Calculated properties

crystal & symmetry & system & measured & method & remark & result \\
\hline
Ga2B2N3As & Pmm2 & at 2 GPa & - & DFT (LDA) & - & CBM effective mass 0.45 m_0 \\
trigonal Ca2O4Si & P-3m1, #164 & - & Ca2O4Si (phase not stated): formation enthalpy = -539 kcal/mol (298 K) & DFT (LDA) & doubtful: it includes the strain energy of another functional's geometry & formation energy -3.32 eV/atom \\
trigonal ordered Ge0.625Si0.375 & P3m1, #156 & -3.6% [0001] uniaxial strain, lateral dimensions fixed & - & Tersoff (force field) & - & minimum optical phonon frequency ω_min at the Γ point (imaginary modes negative) 70.40 1/cm \\
cubic lithium cadmium fluoride LiCdF3 & Pm-3m, #221 & - & - & SevenNet-0 (machine-learned potential) & - & cell volume per atom 17.2 A^3/atom \\
tetragonal manganese oxide MnO & I-4m2, #119 & +1.5% isotropic strain within the (001) plane & unstrained MnO (Fm-3m): ordered moment = 5 μB (for Mn, neutron diffraction) & DFT (LDA) & - & largest on-site spin moment 3.336 μ_B; energy relative to the unstrained structure 2.127 meV/atom; half-trace of the in-plane stress tensor (compression negative) 2.058 GPa \\
trigonal beryllium chloride BeCl2 & P-3m1, #164 & - & - & HSE06@PBE & - & computed band gap 7.19 eV \\
Zn5S4Se & I-4m2 & -1.2% biaxial strain in the (001) plane & - & PET-OMat-S (machine-learned potential) & - & energy relative to the unstrained structure 1.668 meV/atom; half-trace of the in-plane stress tensor (compression negative) -1.075 GPa \\
tetragonal CGe2O2 & I-4m2, #119 & +0.5% isotropic strain within the (001) plane & - & PBE+D3(BJ) & - & energy relative to the unstrained structure 0.482 meV/atom; half-trace of the in-plane stress tensor (compression negative) 1.329 GPa \\
CuAu-I ordered In0.5Ga0.5As & P-4m2, #115 & uniaxial [110] strain of +3% & - & PET-MAD-S 1.6 (machine-learned potential) & - & energy relative to the unstrained structure 4.359 meV/atom; uniaxial tensile stress (negative in compression) 1.830 GPa \\
tetragonal barium tantalum tin oxide Ba2TaSnO6 & P4/mmm, #123 & - & - & LAK & - & density of states N(E) averaged over approximately EF ± 0.2 eV 0.096 states/eV per atom \\
In2Ga4AlN7 & Imm2 & - & - & DFT-PBEsol & - & cell volume per atom 12.3 A^3/atom \\
tetragonal copper nickel fluoride Cu2NiF6 & P42/mnm, #136 & - & - & PBE+U & - & cell volume per atom 11.7 A^3/atom \\
monoclinic CN2Ta2W & Pm, #6 & - & - & DFT-PBE & - & minimum distance from N to its nearest neighbors 2.042 angstrom; maximum first-shell N–neighbour separation r_max 2.182 angstrom \\
Zn2NI & P3m1 & - & - & PBE+rVV10L & - & minimum optical phonon frequency ω_min at the Γ point (imaginary modes negative) 61.55 1/cm \\
Cd6SnSe7 & I4/mmm & - & - & PET-OMat-S (machine-learned potential) & - & G_Hill 27.48 GPa; Hill-averaged Young's modulus 70.83 GPa; elastic tensor component C11 90.00 GPa; elastic tensor component C12 41.93 GPa; elastic tensor component C13 35.06 GPa; elastic tensor component C33 99.16 GPa \\
rhombohedral CrNSiTi & R3m, #160 & -1% isotropic strain within the (0001) plane & - & DFT-PBEsol & - & ε⊥ (normal to the (0001) plane) 0.859 % \\
monoclinic scandium indium aluminum nitride ScInAlN3 & C2/m, #12 & - & - & PET-OMat-S+D3(BJ) (machine-learned potential) & - & minimum optical phonon frequency ω_min at the Γ point (imaginary modes negative) 122.0 1/cm \\
monoclinic lanthanum scandium tantalum selenide LaScTa2Se8 & Cm, #8 & - & - & DFT-r2SCAN & - & formation energy -1.19 eV/atom \\
cubic lithium niobium oxide Li5Nb4O8 & F-43m, #216 & - & - & DFT-PBE & doubtful: the cells may differ in a second way, such as a distortion that only some of them made, so their differences needn't come from the stated change & density of states N(E) averaged over approximately EF ± 0.4 eV 0.427 states/eV per atom \\
TiMoN2 & P-3m1 & - & - & revPBE & - & Debye temperature derived from elastic moduli 823.8 K \\
tetragonal GeTeZr & P4/nmm, #129 & - & - & DFT (LDA) & - & bulk modulus K 99 GPa \\
Cd3HgZnSe5 & Cm & Cm order with 67% unlike pairs & - & PET-OMAD-S (machine-learned potential) & - & formation energy -0.50 eV/atom \\
NiAs-type CuSn & - & - & volume = 19.33 Å³/atom (diffraction) & DFT-r2SCAN & - & cell volume per atom 18.6 A^3/atom \\
hexagonal tungsten sulfide WS2 & P63/mmc, #194 & -2% isotropic strain within the (0001) plane & WS2 (P63/mmc): highest zone-centre phonon = 438 cm⁻¹ (at 300 K, by infrared reflectance, on a pressed pellet) & GFN1-xTB (tight binding) & without LO-TO splitting & maximum zone-center phonon frequency (no LO-TO splitting) 461 1/cm \\
monoclinic GePtRuSi & Pm, #6 & - & - & PW91 & - & computed band gap 0.00 eV \\
CuGaZn & Pmmm & - & - & DFT (LDA) & - & cell volume per atom 15.2 A^3/atom \\
orthorhombic barium strontium zirconium oxide Ba3SrZr2O8 & Amm2, #38 & uniaxial [001] strain of -1.5% & - & DFT-PBEsol & - & computed minimum direct band gap 3.047 eV \\
trigonal tin oxide SnO2 & P3221, #154 & - & SnO2 (P42/mnm): band gap = 3.6 eV (bulk) & DFT-r2SCAN & - & computed minimum direct band gap 2.431 eV \\
3R-MoS2 & R3m & - & - & LDA (VWN) & - & computed minimum direct band gap 1.769 eV \\
hexagonal GdAu2 intermetallic & P6/mmm, #191 & 3 GPa & - & WC & - & magnetic moment per atom 2.39 μB per atom \\
tetragonal ordered W0.75Mo0.25O3 & I4mm, #107 & - & - & AM05 & - & computed band gap 0.38 eV \\
tetragonal CoGe2Ni3Si2 & P4mm, #99 & uniaxial [001] strain of -1.6% & - & DFT-PBEsol & - & density of states N(E) averaged over approximately EF ± 0.2 eV 0.227 states/eV per atom; energy relative to the unstrained structure 3.026 meV/atom; uniaxial tensile stress (negative in compression) -5.050 GPa \\